Task: estimate the r²SCAN result for BClHo4O7 (space group P21/c).
Answer: atomic volume 13.7 Å³/atom

Q: What does r²SCAN give for Ce2Ir4LiSi3 (space group P-4m2)?
A: The atomic volume is 17.0 Å³/atom.

Q: What does r²SCAN give for Ta2MoIr (space group Fm-3m)?
A: The atomic volume is 16.3 Å³/atom.

Task: estimate the r²SCAN result for BaAgBe2Cl8 (space group R-3).
Answer: atomic volume 22.6 Å³/atom

Experiment gives C4H8N2O3 (P21) a volume of 8.03 Å³/atom (90 K, diffraction).
Q: What does r2SCAN+rVV10 give for C4H8N2O3 (space group P21)?
A: The atomic volume is 7.8 Å³/atom.

Q: What does r2SCAN+rVV10 give for Br2Cl4PtRb2 (space group I4/mmm)?
A: The atomic volume is 27.9 Å³/atom.

Task: estimate the r²SCAN result for GaRhSn (space group F-43m).
Answer: atomic volume 18.9 Å³/atom

Q: What does r2SCAN+U+rVV10 give for Cl4MgMn (space group R-3m)?
A: The atomic volume is 22.5 Å³/atom.